Calculated properties

| formula | space group | system | theory | remark | result | experimental value |
|---|---|---|---|---|---|---|
| ThSF2 | Pmmn | - | PBEsol | - | cell volume per atom 16 Å³/atom | - |
| RhPbF6 | R-3m | keeping the BaRhF6 lattice | TM | - | density of states within about 0.2 eV of the Fermi energy 0.717 states/eV per atom; spin polarization near E_F -97.09 %; largest single-site spin moment (m_max) 0.647 Bohr magnetons | - |
| Ba3Zn2Pb2Ge2 | Cm | - | MACE-MPA-0 (machine-learned potential) | without LO-TO splitting | ω_max(Γ) 184 cm⁻¹ | - |
| A15 PtCr3 | Pm-3n | - | HSE06 | doubtful: a missing or small moment may come from starting with too little spin, or none | cell volume per atom 12 Å³/atom | volume 13.08 Å³/atom (diffraction) |